At the GGA-PBE level, Sr2SO (P4/mmm) (on the lattice of Ba2SO) shows a computed bandgap of 2.0 eV.
At the EAM (force field) level, Ti (P6/mmm) (+1.6% biaxial strain in the (11-20) plane) shows a volume of 18 Å³/atom. Measurements on unstrained Ti (P63/mmc) find a volume of 17.66 Å³/atom (diffraction).
According to SevenNet-l3i5+D3(BJ) (machine-learned potential), Ge₅HfN₈ (I4̄, no. 82) (remark: without LO-TO splitting) has a highest optical phonon frequency at Γ of 856 1/cm.
According to PBE0@PBE, Li8PbO6 (R-3) has a computed bandgap of 4.8 eV.
At the DFT-LDA level, the barium strontium zirconium oxide BaSrZr₂O₆ (Amm2, no. 38) (+1% uniaxial strain parallel to [001]) shows a me* of 0.51 mₑ.
At the GGA-PBE level, AgF (Fm-3m) (on the lattice of NaF) shows a computed bandgap of 0.0 eV. Experiment gives unstrained AgF (phase not stated) a band gap of 2.8 eV (single crystal, indirect).
According to PBE+D3(BJ), SnO (Pmn21) (+1% biaxial strain in the (010) plane) has a computed bandgap of 1.3 eV. In experiments on unstrained SnO (P4/nmm), the band gap is 0.7 eV (indirect, optical absorption).
At the MACE-MPA-0 (machine-learned potential) level, MgB₂Si₂ (Pnnm, no. 58) (remark: without LO-TO splitting) shows a highest optical phonon frequency at Γ of 611 1/cm.
At the PET-OMat-S (machine-learned potential) level, MgZn₄Se₃Te₂ (R3m, no. 160) shows a shear modulus (VRH average) of 20.60 GPa, a Hill-averaged Young's modulus of 53.91 GPa, a second-order elastic constant C11 of 80.40 GPa, a second-order elastic constant C12 of 32.52 GPa, a second-order elastic constant C13 of 27.84 GPa and a second-order elastic constant C33 of 84.74 GPa.
According to GGA-PBEsol, the hafnium zirconium titanium oxide HfZr₂TiO₈ (Pm, no. 6) (+1.5% (001) biaxial strain) has a me* of 1.15 mₑ.
At the rev-vdW-DF2 level, WMo3Te8 (P-6m2) shows a volume of 25 Å³/atom.
At the GGA-PBEsol level, hexagonal La₂O₂S shows a static relative permittivity of 16.
At the HSE06 hybrid DFT level, the manganese sulfide MnS₂ (Pa3̄, no. 205) (-0.75% uniaxial strain parallel to [111]) shows a magnetization M of 0.3 μ_B/atom.
According to GGA-PBE, Pb2ZrSnO6 (P4mm) (at 7.5 GPa) has a computed min. direct gap of 2.747 eV.
At the GW (G₀W₀@PBE) level, greenockite (CdS) shows a computed bandgap of 2.0 eV. In the lab, it shows a band gap of 2.5 eV (298 K).
At the PET-MAD-S 1.6 (machine-learned potential) level, In₂BAlN₄ (I4̄, no. 82) (+1% (001) biaxial strain) shows a strain energy per atom of 1.694 meV per atom and a mean in-plane stress σ∥ (positive = tensile) of 2.409 GPa.
According to MACE-MPA-0 (machine-learned potential), MnFe2Co4Ni5 (Pmm2) has an incompressibility of 178 GPa.
According to GW (G₀W₀@PBE), cubic ZrO2 (Fm-3m) has a computed bandgap of 4.7 eV. In experiments on ZrO2 (Fm-3m), the band gap is 5.8 eV (cubic fluorite, indirect).
According to HSE06@PBE, the cesium yttrium fluoride CsYF₄ (R3̄m, no. 166) has a computed min. direct gap of 9.320 eV.
At the PET-MAD-S 1.6 (machine-learned potential) level, PX-phase PbTiO₃ (+0.75% (001) biaxial strain) shows a strain energy per atom of 0.467 meV per atom and a mean in-plane stress σ∥ (positive = tensile) of 0.672 GPa.
At the GGA-PBE level, ordered Sc₀.₇₅In₀.₂₅N (C2/m, no. 12) shows a hole conductivity effective mass (directional harmonic mean) of 0.591 mₑ.
According to GGA-PBEsol, the barium palladium fluoride BaPdF₄ (I4/mcm, no. 140) has a me* of 1.74 mₑ.
According to GGA-PBEsol, the zirconium carbide ZrC (P6₃mc, no. 186) has a volume of 15 Å³/atom. When ZrC (Fm-3m) is measured, the volume is 12.98 Å³/atom (298 K, diffraction).
According to GGA-PBE, Nd2Cu9Mn3As7 (Pm) has a volume of 16 Å³/atom. When Nd2Cu9Mn3As7 (P-6) is measured, the volume is 16.05 Å³/atom (173 K, diffraction).